Simulation summary

Compound; Symmetry; Case; experiment; Theory; Remark; Result
tetragonal MgBe₃O₄; I4̄2m, No. 121; gallium dopant on a magnesium site, sublattice concentration 1/8; -; r²SCAN; -; "a 4.043 Å; c-axis length 7.823 Å; average distance from the dopant site to its 4 nearest neighbors 1.981 Å; volume change per atom 0.802 %"
In4Ga3AlN8; P3m1; Zn substituting for In (site 2 of 4), 1 in 12; -; GGA-PBEsol; -; energy of substitution 0.8 eV
Ta₃Se₅S; -; nanosheet; -; revPBE; doubtful: it includes the strain energy of another functional's geometry; mixing energy relative to isostructural TaS₂ and TaSe₂ sheets -1.500 meV/atom
monoclinic Nb₂SeS₃Br₄; Cm, No. 8; nanosheet, number of layers: 1; -; r²SCAN+D3(BJ); -; "⟨dNN⟩ 2.427 Å; out-of-plane distance between the outermost atoms 4.061 Å; a 6.647 Å; b 11.44 Å"
gallium nitride; -; (101̄0) slab, 11.0 Å thick film; "GaN (P63mc): ionisation energy 7.5 eV (p-type; sum of electron affinity and band gap)"; vdW-DF-cx; -; ionization potential 5.7 eV
rhombohedral SnSi₄C₅; R3m, No. 160; neutral carbon antisite on the silicon site (site 3 of 4), 40 atoms per supercell; -; GGA-PBEsol; -; "calculated widest gap in the density of states around EF 0.478 eV; calculated energy gap between occupied and unoccupied states 0.478 eV"
monoclinic GeSi₃O₈; P2/m, No. 10; neutral oxygen-site vacancy (site 3 of 4), 48 atoms per supercell; -; GGA-PBEsol; -; "average displacement of first-nearest-neighbor atoms away from the defect site -0.031 Å; maximum host-atom displacement 0.065 Å"
orthorhombic NbZrHfTiO₈; Pmmm, No. 47; -; -; GGA-PBE; doubtful: the run may have ended in a false, metastable or unconverged electronic or spin state; total magnetic moment per atom 0.0 μ_B/atom
orthorhombic Al₄GaP₅; Imm2, No. 44; (100) slab, 5.8 Å thick film; -; LDA; doubtful: it includes the strain energy of another functional's geometry; surface energy 1.2 J m-2
tetragonal PbYPSe; P4/mmm, No. 123; -; -; GGA-PBE; -; formation energy -1.0 eV per atom
delta-Al3Ni2; P-3m1; (0001) surface, 9.8 Å film; -; GGA-PBE; -; WF 4.0 eV
tetragonal lanthanum silver oxysulfide; P4/nmm, No. 129; (100) slab, 8.1 Å thick film; -; LDA; -; ionization potential 4.3 eV
chalcopyrite copper indium diselenide; I4̄2d, No. 122; (110) slab, 4.1 Å thick film; CuInSe2 (I-42d): ionisation energy 5.65 eV (single crystal, (011) face, photoelectron spectroscopy); r²SCAN; -; ionization potential 5.5 eV
Cr₂F₃Cl₃; -; nanosheet; -; PBE+U; doubtful; ionization potential 7.5 eV
rhombohedral BiRbF₄; R3̄m, No. 166; -; -; PBE0@PBE; -; calculated energy band gap 6.9 eV
orthorhombic Si₂CN₄; Aea2, No. 41; (100) slab, 5.5 Å thick film; -; LDA; -; E_vac − E_CBM 3.2 eV
2H-VTe2; P63/mmc; sheet, 4 layers; -; rev-vdW-DF2; -; "total density of states (TDOS) at EF 0.283 states/eV per atom; spin polarization around the Fermi energy -39.26 %; maximum local spin moment 0.925 μ_B"
Ru2Pt; R32; neutral Ru-on-Pt antisite, 24-atom cell, Pt-rich; -; GGA-PBEsol; -; E_f -0.4 eV
silicon; -; (111) slab, slab thickness 18.8 Å, H-passivated; -; HSE06@PBE; -; ionization potential 5.0 eV
tetragonal zirconium titanate; I4̄m2, No. 119; neutral zirconium-site vacancy, biaxial ε∥ = -1% on (001), 30 atoms/cell; -; GGA-PBEsol; -; "total spin moment ms of the cell 4 μ_B; maximum local spin moment 0.855 μ_B"
trigonal WRbCs₃SeO₆; P3, No. 143; -; -; LDA; -; "D_calc 5.013 g/cm3; ⟨dNN⟩ 2.150 Å; a 6.478 Å; c-axis length 7.683 Å; average nearest-neighbor distance around Cs (CN = 6) 3.093 Å; average nearest-neighbor distance around Rb (CN = 6) 2.846 Å"
WMoSe4; P-6m2; neutral W-on-Mo antisite, under +0.75% of biaxial strain in the (0001) plane, 24-atom cell; Mo0.5W0.5Se2 (monolayer, P63/mmc): optical gap 1.63 eV (monolayer, 12 K, photoluminescence); PBE+D3(BJ); -; "calculated widest gap in the density of states around EF 0.787 eV; calculated energy gap between occupied and unoccupied states 0.787 eV"
paradamite (HZn₂AsO₅); -; silicon dopant on an arsenic site, sublattice concentration 1/4; -; PW91; -; maximum local spin moment 0.174 μ_B
LiNbO3-type zinc metagermanate; R3c, No. 161; (112̄0) slab, 10.2 Å thick film; -; HSE06@PBE; -; calculated smallest valence-to-conduction band gap at the same k-point 2.664 eV